* Au3V (I4/mmm): SevenNet-l3i5 (machine-learned potential) (remark: not the ground state; doubtful: it relaxed to a cell whose proportions differ from the given one's by over 8%) VRH shear modulus G 25.14 GPa, modulus of elasticity (Hill average) 70.83 GPa, c11 173.3 GPa, c12 91.50 GPa, c13 124.9 GPa, c33 135.2 GPa
* ordered ZrS0.5Se1.5 (C2/m): HSE06+D3(BJ) computed direct band gap 1.032 eV
* ordered Ta1.5Nb2.5Pt (Amm2): PBEsol lowest zone-center optical phonon frequency (negative if imaginary) 47.40 cm⁻¹
* α-PbO2-type SnO2 (Pbcn): LDA (remark: without LO-TO splitting) highest phonon wavenumber at q = 0 (without LO–TO splitting) 744 cm⁻¹ [measured: SnO2 (rutile, P42/mnm): highest zone-centre phonon 782 cm⁻¹ (single crystal, B2g)]
* Ba2BiLi2Sb (P-6m2): HSE06 cell parameter a 4.949 angstrom, c-axis length 9.194 angstrom, calculated density 5.274 g/cm3, average nearest-neighbour interatomic distance 3.122 angstrom
* MnNb5 (Cmmm): r²SCAN electronic density of states near the Fermi level (within about 0.2 eV) 0.931 states/eV per atom
* ordered Cd0.25Hg0.75Se (I-42m): PET-MAD-S 1.6+D3(BJ) (machine-learned potential) formation energy from the elements -0.37 eV per atom
* AgMgRbTe2 (I-4m2): PBEsol (remark: doubtful: two programs disagree under PBEsol) double refraction (n_e − n_o) -0.124
* BaCd2O5Sr2 (C2/m): HSE06 computed direct band gap 3.211 eV
* Ni2V (Immm), on the lattice of MoNi2: AM05 electronic density of states near the Fermi level (within about 0.2 eV) 0.979 states/eV per atom, avg. Fermi velocity v_F 3.119 10⁵ m/s
* AlC2Nb2 (Immm): r²SCAN electronic density of states near the Fermi level (within about 0.2 eV) 0.408 states/eV per atom
* CsRbCd2Sb2 (P4mm): PET-MAD-S 1.6 (machine-learned potential) lowest zone-center optical phonon frequency (negative if imaginary) 47.07 cm⁻¹
* AsBiTe3 (Cm): LDA mean atomic volume 30.9 Å^3/atom
* Br2CdGe2O2 (C2/m): HLE17 m_e* 0.60 m0
* ordered Cs0.5Rb0.5LiZnO2 (C222), -2% uniaxial strain along [001]: r²SCAN+D3(BJ)-ATM strain-induced change in total energy 2.208 meV per atom, uniaxial stress σ (positive in tension) -2.455 GPa
* C6TiV2W3 (P3m1): r²SCAN electronic density of states near the Fermi level (within about 0.4 eV) 0.474 states/eV per atom
* Ga6AsP3Sb2 (P1): PET-MAD-S 1.6+D3(BJ) (machine-learned potential) lowest zone-center optical phonon frequency (negative if imaginary) 60.22 cm⁻¹
* Ba2Mg6N6Sr (P-31m): PBEsol m_e* 0.49 m0
* ordered SrAg2GaSn0.5Si0.5 (C2): PBEsol (remark: doubtful: it relaxed to a cell whose proportions differ from the given one's by over 8%) formation energy from the elements -0.31 eV per atom
* Be4Se3O (Amm2): DD-r²SCANH computed direct band gap 2.516 eV
* F6SrZn2 (C2/m), +2.4% biaxial strain in the (001) plane, other dimensions held: PBEsol ε_s 8.9
* In (I4/mmm): LDA (VWN) computed bandgap 0.00 eV [measured: band gap 0 eV (a metal, no gap)]
* CaMg2AsBi (P3m1): PET-MAD-S 1.6 (machine-learned potential) (remark: without LO-TO splitting) highest phonon wavenumber at q = 0 (without LO–TO splitting) 260 cm⁻¹
* L12 TiIr3 (Pm-3m), at 2 GPa: LDA electronic density of states near the Fermi level (within about 0.2 eV) 0.692 states/eV per atom, avg. Fermi velocity v_F 4.865 10⁵ m/s
* LT-GePtTi: TPSS computed bandgap 0.92 eV
* GaPd2Sc3 (P4/mmm): r²SCAN Drude plasma energy ħω_p averaged over directions 4.544 eV, ω_p (basal plane) 5.078 eV, Drude plasma energy ħω_p along the c axis 3.221 eV, ρ_0λ averaged over transport directions 12.85 10⁻¹⁶ Ω m², ρ_0λ within the basal plane 10.47 10⁻¹⁶ Ω m², ρ × λ parallel to the c axis 23.56 10⁻¹⁶ Ω m²
* GeMgO8Sb2 (C2/m): PBEsol mean atomic volume 12.5 Å^3/atom
* ZnSnAs2 (P-4m2): PBEsol mean atomic volume 25.0 Å^3/atom [measured: ZnSnAs2 (I-42d): volume 25.04 Å³/atom (diffraction)]
* Ti3ZrC2As2 (P3m1), on the lattice of Ti3TaC2As2: PBEsol+SOC electronic density of states near the Fermi level (within about 0.2 eV) 0.640 states/eV per atom
* Cd3Ni2 (P-3m1): HSE06 K_0 87 GPa
* AgGaMg2Te4 (I-42m): HSEsol+SOC computed direct band gap 1.790 eV
* BrClLuS2Sc (Pmm2): r²SCAN (remark: doubtful: it includes the strain energy of another functional's geometry) enthalpy of mixing ΔH_mix from the Pmm2 end members LuScS2Br2 and LuScS2Cl2 4.597 meV per atom